DFT results

optB88-vdW gives CoPS (space group Pmn2<sub>1</sub>) (remark: doubtful: the gap is so narrow that the bands may be crossed or inverted) a calculated energy gap of 0.04 eV. In the lab, CoPS (pyrite-type derivative, tetragonal) shows a band gap of 0.4 eV (298 K). MACE-MPA-0 (machine-learned potential) predicts that NbPtSi (space group P4/nmm) has a K<sub>0</sub> of 225 GPa. WC predicts that CdZnHg2Se3Te (space group Cm) has an enthalpy of mixing ΔH<sub>mix</sub> from the Cm end members CdZn<sub>3</sub>Se<sub>3</sub>Te and CdHg<sub>3</sub>Se<sub>3</sub>Te of 10.31 meV/atom. TPSS gives Si<sub>2</sub>Ta<sub>3</sub>Ti (space group Fmm2) (+1.5% biaxial strain parallel to (001)) a density of states within about 0.2 eV of the Fermi energy of 0.616 states/eV per atom. DFT (PBEsol) gives RbCsCd2As2 (space group P-3m1) a shear modulus (VRH average) of 17.31 GPa, an E<sub>VRH</sub> of 42.99 GPa, a second-order elastic constant C<sub>11</sub> of 75.78 GPa, a second-order elastic constant C<sub>12</sub> of 30.10 GPa, a second-order elastic constant C<sub>13</sub> of 8.56 GPa and a second-order elastic constant C<sub>33</sub> of 33.28 GPa. SevenNet-l3i5 (machine-learned potential) predicts that C<sub>2</sub>NbSi (space group P6<sub>3</sub>mc) has a ΔH<sub>f</sub> of 0.06 eV per atom. DFT (r2SCAN) predicts that BaCa<sub>2</sub>LaNi (space group P4/mmm) has a ρλ along the c-axis of 23.71 10⁻¹⁶ Ω m². r2SCAN+D3(BJ)+SOC gives SrMgAgSn2 (space group I-4m2) (-3% uniaxial strain along [001]) a density of states within about 0.2 eV of the Fermi energy of 0.213 states/eV per atom and a uniaxial normal stress (compression negative) of -2.476 GPa. DD-r2SCANH predicts that K2Ga2GeO6 (space group C2/m) (at 9 GPa) has a calculated energy gap of 7.46 eV. PET-OMat-S (machine-learned potential) predicts that CaHgNi4 (space group F-43m) has a K<sub>0</sub> of 114 GPa. DFT (PBEsol) predicts that BaCu<sub>2</sub>O<sub>2</sub> (space group I4<sub>1</sub>/amd) (P = 9 GPa) has a min. optical phonon freq. at Γ (imag. as negative) of 28.62 cm^-1. DFT (r2SCAN) predicts that HfNbTi2C4 (space group P2/m) has an electron-phonon interaction constant lambda of 0.429 and a conduction-electron mean free path at 300 K of 8.269 nm. hybrid DFT (HSE06) gives MnRh<sub>2</sub>Ta (space group P4/mmm) (remark: doubtful: it relaxed to a cell whose proportions differ from the given one's by over 8%; without LO-TO splitting) an ω<sub>max</sub>(Γ) of 258 cm^-1. PET-OMat-S (machine-learned potential) predicts that Sr2Mg2SeS3 (space group Pmm2) has a θ<sub>D</sub> from the mean sound velocity of 311.4 K. N12 predicts that AuBiS<sub>2</sub> (space group R-3m) (+0.75% biaxial strain parallel to (0001)) has a min. optical phonon freq. at Γ (imag. as negative) of 37.63 cm^-1, a mean high-frequency relative permittivity of 8.758 and a directionally averaged long-wavelength refractive index of 2.959. optB88-vdW gives MoS<sub>4</sub>Zn (space group P2/c) a ΔH<sub>f</sub> of -0.60 eV per atom. DFT (r2SCAN) predicts that AuCuZr<sub>2</sub> (space group Cmmm) (remark: without LO-TO splitting) has an ω<sub>max</sub>(Γ) of 229 cm^-1. DFT (PBEsol) gives galena (PbS) (+1% axial strain in the [110] direction) (remark: without LO-TO splitting) an ω<sub>max</sub>(Γ) of 69 cm^-1. Measurements on unstrained PbS (Fm-3m) find a highest zone-centre phonon of 65.04 cm⁻¹ (300 K, zone-centre TO phonon). DFT (r2SCAN) gives Ga<sub>2</sub>N<sub>4</sub>ScY (space group C2/m) a calculated min. direct gap of 2.148 eV. mBEEF predicts that NiRu<sub>5</sub> (space group P-6m2) has a density of states within about 0.2 eV of the Fermi energy of 0.867 states/eV per atom. DFT (PBEsol) predicts that NiCuIn (space group Imma) (on the lattice of NiAuIn) has a density of states within about 0.2 eV of the Fermi energy of 0.450 states/eV per atom, a maximum local spin moment of 0.000 μB, a directionally averaged bare plasma frequency of 3.283 eV and a product of resistivity and electron mean free path, averaged over directions of 21.03 10⁻¹⁶ Ω m². HSEsol predicts that AlIn<sub>2</sub>Pd<sub>9</sub> (space group Immm) (+2.4% biaxial strain parallel to (001)) has a calculated energy gap of 0.00 eV. hybrid DFT (HSE06) gives ordered In<sub>0.5</sub>Ga<sub>0.5</sub>Sb (space group P-4m2) a calculated min. direct gap of 0.386 eV. In the lab, In0.5Ga0.5Sb (alloy, F-43m) shows a band gap of 0.34 eV. DFT (PBEsol) predicts that HKRb<sub>2</sub>Te (space group P4/mmm) (+3% axial strain in the [100] direction) has a min. optical phonon freq. at Γ (imag. as negative) of 31.55 cm^-1, a mean high-frequency relative permittivity of 4.002 and a directionally averaged long-wavelength refractive index of 2.001.